Q: What does GW (G₀W₀@HSE06) give for Na5CuO2Te [P4/mmm]?
A: The calculated smallest direct gap is 3.476 eV.

Q: What does DFT (PBEsol) give for B3 MgTe (+1.6% biaxial strain parallel to (001))?
A: The volume is 33.7 Å³ per atom.
As measured, unstrained MgTe (P63mc) has a volume of 33.00 Å³/atom (diffraction).